Simulation summary

According to BEEF-vdW, half-Heusler HfCoSb (space group F-43m) has an atomic volume of 18.8 Å³ per atom.
At the DFT-r2SCAN level, EuPd2Si2 (space group I4/mmm) (remark: without LO-TO splitting) shows an ω_max(Γ) of 353 1/cm. Measurements on it find a highest zone-centre phonon of 339 cm⁻¹ (tetragonal ThCr2Si2-type, single crystal, 300 K, Raman scattering).
At the RPBE level, Li2SO4·H2O (space group P21) shows an optical permittivity ε_opt of 2.14.
According to MS2, pyrochlore Sn2Ta2O7 has an a of 10.628 Å. Measurements on Sn2Ta2O7 (Fd-3m) find a = 10.475 Å (pyrochlore, powder).
At the r2SCAN+rVV10 level, olivine LiMgPO4 shows an energy of cohesion of 5.44 eV/atom.
At the rVV10 level, NiNb2O6 (space group Pbcn) (remark: in its own antiferromagnetic order) shows a magnetic moment of 0.00 μB per atom.
At the vdW-DF2 level, chalcopyrite-type ZnGeP2 (remark: without LO-TO splitting) shows an ω_max(Γ) of 341 1/cm. As measured, it has a highest zone-centre phonon of 399 cm⁻¹ (optical phonon spectroscopy).
According to DFT (LDA), potassium blue bronze (K3Mo10O30) has a compressional wave velocity vp of 4.98 km/s, a transverse sound velocity of 2.96 km/s and a Debye temperature of 376 K. Experimentally, K0.30MoO3 (alloy, C2/m) has a Debye temperature of 320 K (calorimetric, low-temperature specific heat).
According to DFT (LDA), L21 Co2MnSi has a magnetic moment of 1.25 μB per atom. Experiment gives it a saturation moment per atom of 1.27 μB.
At the DFT-r2SCAN level, cubic SrTiO3 (space group Pm-3m) (remark: the highest of several) shows a zone-centre longitudinal optic mode frequency of 772 1/cm.
According to HSEsol, C15 ScIr2 has an atomic volume of 16.1 Å³ per atom. In the lab, it shows a volume of 16.53 Å³/atom (diffraction).
At the DFT-PBEsol level, rock-salt KBr (remark: without LO-TO splitting) shows an ω_max(Γ) of 112 1/cm. As measured, KBr (Fm-3m) has a highest zone-centre phonon of 115 cm⁻¹ (film, far-infrared transmission).
At the r2SCAN+rVV10 level, orthoferrite SmFeO3 (space group Pnma) shows an atomic volume of 11.5 Å³ per atom. When it is measured, the volume is 11.63 Å³/atom (diffraction).
At the B3LYP level, inverse spinel NiFe2O4 (space group Imma) shows a calculated bandgap of 2.52 eV.
At the DFT-HSE06 level, BaHgSe2 (space group Pmc2_1) shows an a of 4.401 Å, a b lattice parameter of 15.061 Å and a length of lattice vector c of 7.691 Å. As measured, BaHgSe2 (Pmc21) has a = 4.358, b = 14.881, c = 7.59 Å (153 K, diffraction, on the paper's own axes).
According to DFT-HSE06, Tl4Nb2S11 (space group P-1) has an atomic volume of 28.1 Å³ per atom. As measured, it has a volume of 25.44 Å³/atom (diffraction).
At the B3LYP level, CuB2O4 (space group I-42d) shows a calculated minimum direct energy gap of 3.64 eV. In experiments on it, the band gap is 4.0 eV (tetragonal, single crystal, optical absorption).
At the LAK level, RhGa3 (space group P42/mnm) shows an atomic volume of 18.2 Å³ per atom. As measured, RhGa3 (Cmc21) has a volume of 15.56 Å³/atom (diffraction).
According to PET-OMat (a learned potential that was trained on PBE), at its own relaxed structure and not DFT's, hexagonal MgB2 has an atomic volume of 9.6 Å³ per atom. Experiment gives it a volume of 9.68 Å³/atom (diffraction).
According to DFT-PBEsol, rutile SnO2 (space group P42/mnm) has a formation energy per atom of -1.74 eV/atom. Experimentally, it has a formation enthalpy of -138.8 kcal/mol, or -2.006 eV/atom (rutile).
According to r2SCAN0, Ca4Al6WO16 (space group I-43m) has an atomic volume of 15.0 Å³ per atom. When it is measured, the volume is 14.85 Å³/atom (diffraction).
According to r2SCAN+D3, wurtzite CdSe (space group P6_3mc) (remark: without LO-TO splitting) has an ω_max(Γ) of 189 1/cm.
At the RPA level, CrCl2 (space group Pnnm) (after r2SCAN+U structural relaxation) (remark: from antiferromagnetic bcc Cr and Cl₂ molecules) shows a formation energy per atom of -1.33 eV/atom. Experiment gives it a formation enthalpy of -395 kJ/mol (orthorhombic).
At the r2SCAN+D3 level, EuWO4 (space group I4_1/a) (remark: D3 may have made this false) shows a formation energy per atom of -2.88 eV/atom.
According to PBE+D3, Heusler Mn2VAl (space group Fm-3m) has an atomic volume of 11.9 Å³ per atom.
According to G0W0 from r2SCAN, plus r2SCAN's shift by spin-orbit coupling, vacancy-ordered double perovskite Cs2SnI6 (r2SCAN+rVV10 optimized structure) has a calculated minimum direct energy gap of 1.46 eV.
At the DFT-r2SCAN level, Pb7Bi4Se13 (space group C2/m) shows a formation energy per atom of -0.57 eV/atom.
At the DFT-HSE06 level, LiNiPO4 (space group Pnma) (remark: the highest of several in any direction) shows a zone-centre longitudinal optic mode frequency of 1194 1/cm.
At the r2SCANh level, alpha-Li2IrO3 (space group C2/m) shows a bulk modulus B of 140 GPa. Measurements on Li2IrO3 (C2/m) find a bulk modulus of 106 GPa (single crystal, synchrotron single-crystal XRD to 3.8 GPa).
At the r2SCAN+rVV10 level, galena (PbS) (space group Fm-3m) shows an a of 5.941 Å. Experimentally, PbS (Fm-3m) has a = 5.936 Å (cubic, 299 K).
At the HSE06+D3 level, cubic AlAs shows a calculated bandgap of 2.04 eV. Experiment gives it a band gap of 2.16 eV (approximate).
According to BLYP, rock-salt KCl (space group Fm-3m) has a NAC-corrected ω_max at Γ of 190 1/cm and a zone-centre longitudinal optic mode frequency of 190 1/cm. In experiments on it, the zone-centre LO phonon is 216 cm⁻¹.